DFT results

Compound & Space group & measured & Theory & Result \\
\hline
InGa3S4 & P3m1 & - & PBE+D3(BJ) & ρ 4.152 g/cm3; mean nearest-neighbour distance 2.392 Å; lattice parameter a 3.653 Å; lattice parameter c 15.65 Å; mean S-site bond distance (CN = 3) 2.392 Å \\
orthorhombic rubidium tantalate & Amm2 & - & PBE & ρ 7.611 g/cm3; mean nearest-neighbour distance 2.126 Å; lattice parameter a 4.047 Å; cell parameter along the b axis 5.815 Å; lattice parameter c 5.831 Å; mean Rb-site bond distance (CN = 12) 2.896 Å \\
orthorhombic Cs₄AlVP₄ & I222 & - & LDA & ρ 3.942 g/cm3; mean nearest-neighbour distance 2.709 Å; lattice parameter a 5.970 Å; cell parameter along the b axis 7.480 Å; lattice parameter c 13.84 Å; mean Al-site bond distance (CN = 4) 2.379 Å \\
galena (lead(II) sulfide) & Fm3̄m & density 7.61 g/cm³ (cubic), a = 5.936 Å (halite, 298 K) & PBE & ρ 7.347 g/cm3; mean nearest-neighbour distance 3.001 Å; lattice parameter a 6.003 Å; mean Pb-site bond distance (CN = 6) 3.001 Å \\
rhombohedral Li₂Co₃BiO₈ & R3̄m & - & PBEsol & ρ 6.034 g/cm3; mean nearest-neighbour distance 1.916 Å; lattice parameter a 5.709 Å; lattice parameter c 15.43 Å; mean Bi-site bond distance (CN = 6) 2.192 Å \\
trigonal Bi₅SbSe₆ & P3m1 & - & PBE+D3(BJ) & ρ 7.913 g/cm3; mean nearest-neighbour distance 2.918 Å; lattice parameter a 4.190 Å; lattice parameter c 22.64 Å; average Se-site bond length (first coordination sphere) 2.958 Å \\
hexagonal Sc₅CoSb₃ & P6₃/mcm & - & PBE & ρ 5.656 g/cm3; mean nearest-neighbour distance 2.787 Å; lattice parameter a 8.599 Å; lattice parameter c 5.951 Å; mean Co-site bond distance (CN = 6) 2.558 Å \\
orthorhombic TiC₃O₈ & Cmmm & - & PBEsol & ρ 3.353 g/cm3; mean nearest-neighbour distance 1.545 Å; lattice parameter a 6.529 Å; cell parameter along the b axis 6.774 Å; lattice parameter c 4.745 Å; mean C-site bond distance (CN = 6) 1.776 Å \\
ReWS4 & P-6m2 & - & PBE+D3(BJ) & ρ 8.055 g/cm3; mean nearest-neighbour distance 2.401 Å; lattice parameter a 3.147 Å; lattice parameter c 11.98 Å; mean Re-site bond distance (CN = 6) 2.395 Å \\
monoclinic InAl₅ & P2/m & - & PBE & ρ 3.764 g/cm3; mean nearest-neighbour distance 2.861 Å; lattice parameter a 5.133 Å; cell parameter along the b axis 2.980 Å; lattice parameter c 7.204 Å; conventional-cell β 90.69 deg \\
rhombohedral ordered Hg₀.₅Cd₀.₅Te & R3m & - & PBE & ρ 6.498 g/cm3; mean nearest-neighbour distance 2.864 Å \\
trigonal HfTiVN₃ & P3̄m1 & - & r2SCAN & ρ 8.912 g/cm3; mean nearest-neighbour distance 2.137 Å; lattice parameter a 3.050 Å; lattice parameter c 14.77 Å; mean V-site bond distance (CN = 6) 2.100 Å \\
CsLiTa2O6 & Amm2 & - & PBE & ρ 7.256 g/cm3; mean nearest-neighbour distance 2.016 Å; lattice parameter a 7.983 Å; cell parameter along the b axis 5.783 Å; lattice parameter c 5.926 Å; mean Cs-site bond distance (CN = 12) 2.967 Å \\
A-type yttria & P3̄m1 & Y2O3 (cubic, Ia-3): density 5.03 g/cm³ (theoretical density) & r2SCAN & ρ 5.538 g/cm3; mean nearest-neighbour distance 2.270 Å; lattice parameter a 3.656 Å; lattice parameter c 5.848 Å; minimum distance from Y to any other atom 2.197 Å \\
bcc zirconium & - & density 6.39 g/cm³ (beta, A2, bcc, high-temperature phase, stable above 862 C, X-ray), a = 3.609 Å (BCC, above 862 C) & r2SCAN & ρ 6.600 g/cm3; mean nearest-neighbour distance 3.101 Å; lattice parameter a 3.581 Å; mean Zr-site bond distance (CN = 8) 3.101 Å \\
orthorhombic TlLi₃Se₂ & Cmme & - & PBEsol & ρ 3.430 g/cm3; mean nearest-neighbour distance 2.495 Å; lattice parameter a 7.528 Å; cell parameter along the b axis 9.380 Å; lattice parameter c 10.51 Å; mean Tl-site bond distance (CN = 2) 2.970 Å \\
trigonal Al₂Co & P3̄m1 & - & PBEsol & ρ 4.908 g/cm3; mean nearest-neighbour distance 2.450 Å; lattice parameter a 4.035 Å; lattice parameter c 2.709 Å; mean Co-site bond distance (CN = 14) 2.739 Å \\
InScO3 & R3 & - & PBEsol & ρ 5.358 g/cm3; mean nearest-neighbour distance 2.085 Å; lattice parameter a 5.445 Å; lattice parameter c 15.05 Å; mean Sc-site bond distance (CN = 6) 2.131 Å \\
B7N6As & I-4m2 & - & PBEsol & ρ 3.912 g/cm3; mean nearest-neighbour distance 1.621 Å; lattice parameter a 2.540 Å; lattice parameter c 30.87 Å; mean As-site bond distance (CN = 4) 2.540 Å \\
cubic EuPdCdHg & F4̄3m & - & PBEsol & ρ 11.01 g/cm3; mean nearest-neighbour distance 3.036 Å; lattice parameter a 7.011 Å; mean Hg-site bond distance (CN = 8) 3.036 Å \\
orthorhombic In₂Ga₂N₃As & Pmm2 & - & PBEsol & ρ 6.393 g/cm3; mean nearest-neighbour distance 2.110 Å; lattice parameter a 3.559 Å; cell parameter along the b axis 7.069 Å; lattice parameter c 5.017 Å; mean N-site bond distance (CN = 4) 2.109 Å \\
In5B2Sb7 & R3m & - & PBE & ρ 5.506 g/cm3; mean nearest-neighbour distance 2.627 Å; lattice parameter a 4.426 Å; lattice parameter c 77.23 Å; mean B-site bond distance (CN = 4) 2.550 Å \\
LaOF & P4/nmm & a = 4.08, c = 5.798 Å (298 K, powder XRD); LaOF (CaF2 type, Fm-3m): density 6 g/cm³ (X-ray density from lattice constants, X-ray diffraction) & PBEsol & ρ 6.959 g/cm3; mean nearest-neighbour distance 2.392 Å; lattice parameter a 3.608 Å; lattice parameter c 6.376 Å; mean O-site bond distance (CN = 13) 2.841 Å \\
hexagonal MoReS₄ & P6̄m2 & - & PBE+D3(BJ) & ρ 6.674 g/cm3; mean nearest-neighbour distance 2.398 Å; lattice parameter a 3.143 Å; lattice parameter c 11.93 Å; mean S-site bond distance (CN = 3) 2.398 Å \\